Calculated properties

[DFT-HSE06] Zn3SSe2 (space group No. 119), +1.6% (001) biaxial strain: calculated minimum direct band gap = 2.584 eV
[EAM (force field)] WMo2Pt (space group No. 123): bulk elastic modulus = 148 GPa
[rSCAN] Cs2Ca2PAs (space group No. 99): calculated energy gap = 1.92 eV
[DFT-PBEsol] CsNaZrF6 (space group No. 149): mean atomic volume = 20.8 A^3/atom
[r2SCAN+rVV10] Hf8CoRhZn2 (space group No. 139): mean atomic volume = 18.7 A^3/atom
[DFT-PBEsol] Cs2KOCl (space group No. 123): bulk elastic modulus = 19 GPa
[DFT-HSE06] Sc3Rh3Fe2CoCd3 (space group No. 44) (remark: doubtful: it relaxed to a cell whose proportions differ from the given one's by over 8%): magnetic moment = 0.48 μB/atom
[DFT-PBEsol] IrWO5 (space group No. 38): DOS within ~0.2 eV of EF = 0.239 states/eV per atom
[DFT-HSE06] BaAl2Ge2 (space group No. 139) (remark: doubtful: it includes the strain energy of another functional's geometry): E_f = -0.44 eV/atom
[GLLB-SC] K3RbGe2As4 (space group No. 8), uniaxial [100] strain of +2%: calculated minimum direct band gap = 2.204 eV
[DFT-r2SCAN] MnRh2In (space group R-3m): DOS within ~0.4 eV of EF = 0.439 states/eV per atom, highest spin moment of any atom = 4.147 μ_B
[DFT-PBEsol] Rb2AuBi (space group No. 63): G_VRH = 5.82 GPa, Young's modulus (Voigt–Reuss–Hill average) = 15.38 GPa, Hill-averaged Poisson ratio = 0.322, polycrystalline P-wave velocity = 1.879 km/s, aggregate shear-wave velocity VS = 0.964 km/s
[HSE12] Ti3TeSe (space group No. 63): DOS within ~0.4 eV of EF = 0.361 states/eV per atom
[DFT-HSE06] SnSi4 (space group No. 12), with the lattice vectors of GeSi4: calculated energy gap = 0.53 eV
[DFT-PBEsol] W5Pb (space group No. 65): E_f = 0.56 eV/atom
[DFT-r2SCAN] AlB2-type HfB2 (space group P6/mmm), -1% uniaxial strain along [1-100] (remark: without LO-TO splitting): ω_max(Γ) = 846 cm^-1
[SevenNet-0 (machine-learned potential)] Zn3Al (space group No. 12), +1% (010) biaxial strain: lowest ω_opt(Γ) (< 0 if imaginary) = 65.57 cm^-1
[DFT-PBEsol] Li2InAsS4 (space group No. 121) (remark: doubtful): n_avg (long-wavelength limit, mean over directions) = 3.478
[r2SCAN+D3(BJ)] BiIn2SbTe6 (space group No. 8) (remark: without LO-TO splitting): ω_max(Γ) = 169 cm^-1
[HISS] TiCu2Al (space group No. 225): mean atomic volume = 13.4 A^3/atom [experimental value: volume 13.66 Å³/atom (diffraction)]
[DFT-PBEsol] InAl2BAs4 (space group R3m): bulk elastic modulus = 73 GPa
[r2SCAN+rVV10] NiCu2 (space group No. 63): E_f = 0.05 eV/atom
[DFT-r2SCAN] KRhF6 (space group R-3), at 10 GPa: magnetic moment = 0.25 μB/atom
[PET-OMat-S (machine-learned potential)] Ca4Zn4Si3Ge (space group No. 44): mean atomic volume = 21.3 A^3/atom